First-principles data

In experiments on Ni (Fm-3m), the ordered moment is 0.62 μB (for Ni, neutron scattering).
Task: estimate the revTPSS result for nickel.
Answer: density of states within about 0.2 eV of the Fermi level 1.461 states/eV per atom, mean Fermi velocity 3.100 10⁵ m/s, spin polarisation near the Fermi level -77.57 % and largest spin moment on one atom 0.670 μB